Experimentally, PtO (phase not stated) has a band gap of 1.3 eV (anodic passive film on the metal). Within LDA (VWN), tetragonal platinum monoxide (same cell size and shape as PdO) is found to have a theoretical Eg of 0.00 eV.
lutetium orthotantalate (LuTaO4) [Pc] was studied in MACE-MPA-0 (machine-learned potential), where its bulk modulus equals 149 GPa.
Within PBEsol, SnPbZrBa3O9 [Amm2] is found to have an electron effective mass of 0.24 m_0.
δ′-NbN [P63/mmc] was studied in PBEsol, where its wavenumber of the lowest-lying optical phonon at the Brillouin zone centre (negative if imaginary) equals 176.7 cm^-1.
titanium orthosilicate (TiSiO4) [Cmmm] (uniaxially strained by +4.5% along [001], zero transverse strain) was studied in PBEsol (remark: doubtful), where its relative permittivity εr (electronic contribution, averaged over directions) equals 5.853.
Within MS2, VSe2 [P-3m1] (remark: not the ground state) is found to have a density of electronic states g(E) within roughly 0.2 eV on either side of the Fermi level of 0.425 states/eV per atom, a mean carrier speed at the Fermi energy of 2.993 10⁵ m/s, a spin polarization P close to the Fermi level of 36.30 % and a maximum local spin moment of 1.080 Bohr magnetons.
Measurements on YNaCs2Br6 (Fm-3m) find a volume of 36.12 Å³/atom (diffraction). Within PET-OMAD-S+D3(BJ) (machine-learned potential), double perovskite YNaCs2Br6 is found to have an average volume per atom of 33.4 Å3/atom.
NbTi2N3 [I4/mmm] (biaxial ε∥ = +0.75%, (001) plane) was studied in r²SCAN, where its density of electronic states g(E) within roughly 0.2 eV on either side of the Fermi level equals 0.435 states/eV per atom, its strain energy equals 2.219 meV atom⁻¹ and its mean in-plane stress σ∥ (positive = tensile) equals 5.046 GPa.